Crystal	Space group	System	Method	Result	measured
Ag2Cu2Al intermetallic	Immm	+2.4% (100) biaxial strain, out-of-plane dimension fixed	r²SCAN	mean nearest-neighbour distance 2.690 Å; shortest bond length from Al to its first coordination sphere 2.788 Å; longest Al bond length in the first coordination shell 2.965 Å	-
SrCaTiSnO6	Pmmm	at 2.5 GPa	PET-OMAD-S+D3(BJ) (machine-learned potential)	atomic volume 12.0 Å³/atom	-
Au2O3	Fdd2	-	r²SCAN	electron band mass 0.90 m₀	-
C3Hf4N	R-3m	biaxial ε∥ = -2.4%, (11-20) plane	GGA-PBEsol	atomic volume 11.6 Å³/atom	-
ε-Ag3Sn	Pmmn	+1.6% biaxial strain in the (001) plane	GGA-PBEsol	longest Ag bond length in the first coordination shell 3.022 Å	-
ordered Cd0.5Zn0.5Se0.5Te0.5	Pm	-	PBEsol+D3	theoretical band gap 0.60 eV	-
LaGaO3	Imma	+1.5% biaxial strain in the (010) plane	HSEsol	theoretical minimum direct energy gap 5.161 eV	unstrained LaGaO3 (Pnma): band gap = 4.4 eV
PdNi	P-6m2	+1.5% biaxial strain in the (10-10) plane	AM05	electronic DOS in a window of about ±0.2 eV centered on the Fermi energy 1.954 states/eV per atom; average vF 2.192 10⁵ m/s; electron spin polarization in an energy window around EF -81.55 %; maximum local spin moment 0.871 μ_B; E_strained − E_unstrained 5.469 meV/atom; average in-plane stress (tensile positive) 4.462 GPa	-